{"compound": "Ag8CuNi", "space_group": "Cmmm", "system": "+3% biaxial strain parallel to (001), zero out-of-plane strain", "method": "PET-OMAD-S (machine-learned potential)", "remark": "without LO-TO splitting", "highest phonon wavenumber at q = 0 (without LO–TO splitting) [cm-1]": 186}
{"compound": "WO3", "space_group": "P-421m", "system": "-0.75% equibiaxial strain in (001)", "method": "MACE-MPA-0 (machine-learned potential)", "atomic volume [A^3/atom]": 14.4, "experiment": "unstrained WO3 (P21/c): volume 13.22 Å³/atom (diffraction)"}